At the MACE-MPA-0+D3(BJ) (machine-learned potential) level, Cl₆Mg₂Zn [C2/m] shows a bulk modulus B of 31 GPa.
According to r2SCAN, Pb₄S₂SeTe [I4̄m2] has an atomic volume of 29.6 Å³/atom.
According to PBEsol, C₆GeSi₅ [P31m] has a formation energy from the elements of -0.13 eV per atom.
At the PBE level, FeB-type titanium monosilicide (+3% uniaxial strain along [010]) shows an atomic volume of 15.1 Å³/atom.
According to SevenNet-l3i5 (machine-learned potential), Hg₄MgSeTe₄ [I4̄] has an isotropic shear modulus μ (Hill approximation) of 12.14 GPa, a Hill-averaged Young's modulus of 32.73 GPa, a single-crystal elastic constant C11 of 48.69 GPa, a single-crystal elastic constant C12 of 27.32 GPa, a single-crystal elastic constant C13 of 31.29 GPa and a single-crystal elastic constant C33 of 45.16 GPa.
At the PBE level, Ni4HfZrSi4 [Cmmm] (+1% uniaxial strain along [010]) shows a computed band-gap energy of 0.00 eV.
Experiment gives CoSi2 (Fm-3m) a volume of 12.87 Å³/atom (diffraction). At the GFN1-xTB (tight binding) level, CaF2-type cobalt disilicide shows an atomic volume of 13.7 Å³/atom.
According to PBE, Pb2ZrHfO6 [Pmm2] (remark: doubtful) has an orientationally averaged effective hole mass (harmonic average) of 0.542 m0.